Simulation summary

VSnS4 in Imma | HSE06 | largest on-site spin moment: 1.106 Bohr magnetons
ordered ZnSe$_{0.5}$Te$_{0.5}$ in P$\bar{4}$m2, #115 | PBE | calculated electronic band gap: 0.9 eV [experimental value: ZnSe0.5Te0.5 (alloy, F-43m): band gap 2.3 eV]
cubic perovskite TaLiO$_3$ | AM05 | calculated electronic band gap: 2.3 eV [experimental value: TaLiO3 (R3c): optical gap 4.64 eV (single crystal, optical absorption)]
rutile (TiO$_2$) | PBE+U | harmonic mean of the directional hole effective masses: 2.027 m_e [experimental value: TiO2 (anatase, I41/amd): hole mass 0.8 m_e (298 K)]
BiTe in P$\bar{3}$m1, #164, -1.2% (0001) biaxial strain | PBE+D3(BJ) | average volume per atom: 33 Å³/atom [experimental value: unstrained BiTe (P-3m1): volume 33.94 Å³/atom (diffraction)]
Co2Ge in Pnma, -0.75% uniaxial strain along [100] | PBE | a-axis length: 5.000 Å | unit-cell parameter b: 3.843 Å | lattice constant c: 7.227 Å | ρ$_{calc}$: 9.112 g/cm3 | ⟨d$_{NN}$⟩: 2.375 Å | shortest Co–X distance (X in the first shell): 2.355 Å [experimental value: Co2Ge (orthorhombic Co2Si-type, Pnma): a = 5.02, b = 3.82, c = 7.26 Å (XRD, on the paper's own axes); unstrained Co2Ge (hexagonal, P63/mmc): density 8.91 g/cm³]
ordered W$_{0.5}$Mo$_{0.5}$GeSi in Amm2, #38 | PBE | average volume per atom: 15 Å³/atom
ordered AlAs$_{0.75}$Sb$_{0.25}$ in P3m1, #156 | GFN1-xTB (tight binding) | lowest zone-center optical phonon frequency (negative if imaginary): -31.89 cm^-1
AlInS$_3$ in R$\bar{3}$c, #167 | MACE-MPA-0 (machine-learned potential) (remark: without LO-TO splitting) | highest phonon wavenumber at q = 0 (without LO–TO splitting): 352 cm^-1
Al$_2$CuRu in P4/mmm, #123 | PBEsol | compression modulus: 178 GPa
NiPtSi$_2$ in Pmc2$_1$, #26 | PBEsol | a-axis length: 3.447 Å | unit-cell parameter b: 5.783 Å | lattice constant c: 5.348 Å | ρ$_{calc}$: 9.655 g/cm3 | ⟨d$_{NN}$⟩: 2.318 Å | shortest Si–X distance (X in the first shell): 2.296 Å
ZrHf$_2$CN in R3m, #160 | PBEsol | D(E) averaged from about 0.2 eV below to about 0.2 eV above E$_F$: 0.719 states/eV per atom
K2Al2SSe3 in P3m1 | PET-OMAD-S+D3(BJ) (machine-learned potential) | average volume per atom: 26 Å³/atom
WMo2C3 in P-6m2 | PBEsol | D(E) averaged from about 0.2 eV below to about 0.2 eV above E$_F$: 0.192 states/eV per atom | Voigt–Reuss–Hill shear modulus: 267.8 GPa | Hill-averaged Young's modulus: 652.0 GPa | elastic stiffness constant C$_{11}$: 676.8 GPa | elastic stiffness constant C$_{12}$: 235.6 GPa | elastic stiffness constant C$_{13}$: 183.3 GPa
Fe3Pb in Fm-3m | r2SCAN | lowest zone-center optical phonon frequency (negative if imaginary): 145.5 cm^-1
Sn$_2$ScNaO$_6$ in I$\bar{4}$2m, #121 | r2SCAN | calculated electronic band gap: 2.2 eV